Simulation summary

Crystal & Space group & Method & Calculated E$_{g}$ [eV] & experimental value \\
\hline
Cs$_{4}$Cd$_{6}$S$_{9}$ & P$\bar{1}$, triclinic & G0W0 with spin-orbit coupling & 3.4 & - \\
CuHgBe$_{2}$GaTe$_{5}$ & P2$_{1}$, monoclinic & HSE & 1.6 & - \\
zinc antimony nitride (Zn$_{2}$SbN$_{3}$) & Imm2, orthorhombic & HSE & 1.0 & Zn2SbN3 (alloy, P63mc): band gap = 1.55 eV (film, 4.25 K, near-band-edge photoluminescence) \\
Sr$_{4}$YBi$_{2}$AlO$_{12}$ & P2$_{1}$/c, monoclinic & HSE & 3.1 & - \\
ordered Mg$_{0.5}$Zn$_{0.5}$O & Pna2$_{1}$, orthorhombic & DD-RSH-CAM with spin-orbit coupling & 5.7 & Mg0.5Zn0.5O (alloy, P63mc): band gap = 4.5 eV (film) \\
BiAsS$_{3}$ & P2$_{1}$/c, monoclinic & HSE & 2.2 & - \\
NiCoO2 & R-3m & r2SCAN+U & 2.7 & - \\
Ba$_{5}$Sr$_{2}$O$_{5}$(O$_{2}$)$_{2}$ & I4/mmm, tetragonal & r²SCAN & 2.4 & - \\
Sc$_{2}$WC$_{2}$Br & P$\bar{6}$m2, hexagonal & r²SCAN & 0.0 & - \\
Pb$_{2}$AcBr$_{2}$F$_{5}$ & C2/m, monoclinic & r2SCAN+rVV10 & 3.7 & - \\
ZnBeSe$_{2}$ & Pmn2$_{1}$, orthorhombic & r²SCAN & 2.6 & - \\
SrMg$_{2}$N$_{2}$ & P$\bar{3}$m1, trigonal & HSE & 3.0 & - \\